compound; space group; theory; result; measured
PbSnS2; R3m, rhombohedral; HSE; calculated E_g (direct) 0.25 eV; -
AgSnSeI; P3m1, trigonal; HSE; calculated E_g (direct) 2.25 eV; -
Li3Mg2Co3O8; R-3m; r2SCAN+rVV10; calculated E_g (direct) 1.87 eV; -
RaI2; Fm-3m, cubic; r2SCAN+rVV10; calculated E_g (direct) 4.11 eV; -
Lu2OH2I2; R3m, rhombohedral; HSE; calculated E_g (direct) 3.00 eV; -
Sr2GeS4; P2_1, monoclinic; HSE; calculated E_g (direct) 3.62 eV; -
CdSb2S4; R-3m, rhombohedral; HSE; calculated E_g (direct) 1.14 eV; -
WIrGa; F-43m, cubic; HSE; calculated E_g (direct) 0.53 eV; -
Na2Pb2O3; C2/m, monoclinic; r²SCAN; calculated E_g (direct) 2.82 eV; -
KBrF2; R-3m; HSE; "calculated E_g (direct) 4.45 eV; density 2.64 g/cm3; energy above the convex hull of competing phases -48 meV per atom"; -
CaAsO2Cl; P2_1/m, monoclinic; HSE; calculated E_g (direct) 5.41 eV; -
CaMgSi; F-43m, cubic; HSE; calculated E_g (direct) 1.69 eV; CaMgSi (Pnma): band gap = 0.26 eV (photoemission)
KLu(CO3)2; R-3m, rhombohedral; r²SCAN; calculated E_g (direct) 4.62 eV; -
CaTiF6; R-3; HSE; calculated E_g (direct) 7.15 eV; -
HgPtS2; P21/c; HSE; "calculated E_g (direct) 2.32 eV; density 8.95 g/cm3; energy above the convex hull of competing phases 28 meV per atom"; -
CsClF2; R-3m; HSE; "calculated E_g (direct) 5.72 eV; density 2.76 g/cm3; energy above the convex hull of competing phases -77 meV per atom"; -